{"formula": "In2SnSe", "sg": "I-42d", "xc": "DFT-PBEsol", "C44 [GPa]": 21.49, "νH": 0.325, "longitudinal sound velocity vl (polycrystalline) [km s⁻¹]": 3.330, "shear sound speed (polycrystalline) [km s⁻¹]": 1.695, "θD from the mean sound velocity [K]": 177.0}
{"formula": "Ca1 Pb4 S2 Se3", "sg": "Cm", "xc": "DFT-r2SCAN", "average volume per atom [Å^3/atom]": 28}
{"formula": "Nb2 Sb3 Ta1", "sg": "Imm2", "xc": "DFT-r2SCAN", "ρ [g/cm3]": 9.548, "mean NN distance [Å]": 2.793, "unit-cell parameter a [Å]": 3.724, "cell length b [Å]": 3.724, "c [Å]": 36.72, "mean distance between the antimony site and the 6 closest atoms [Å]": 2.804}
{"formula": "Mn1 O6 Pd2 Pt1", "sg": "Cmmm", "xc": "DFT-PBEsol", "formation energy [eV/atom]": -0.8}
{"formula": "Hg8 Se1 Te7", "sg": "P4̄m2", "xc": "DFT-r2SCAN", "formation energy [eV/atom]": -0.2}
{"formula": "SrCO3", "sg": "R3m", "case": "-1% uniaxial strain along [1-100]", "xc": "MACE-MPA-0 (machine-learned potential)", "average volume per atom [Å^3/atom]": 14, "expt.": "unstrained SrCO3 (Pnma): volume 12.76 Å³/atom (diffraction)"}
{"formula": "Ca1 Hf1 Se3", "sg": "P1̄", "xc": "DFT-PBEsol", "formation energy [eV/atom]": -1.5}
{"formula": "LaPdZn2", "sg": "R3m", "xc": "DFT-r2SCAN", "ρ [g/cm3]": 7.359, "mean NN distance [Å]": 2.686, "unit-cell parameter a [Å]": 4.439, "c [Å]": 14.92, "average distance from the Zn site to its first coordination shell [Å]": 2.804}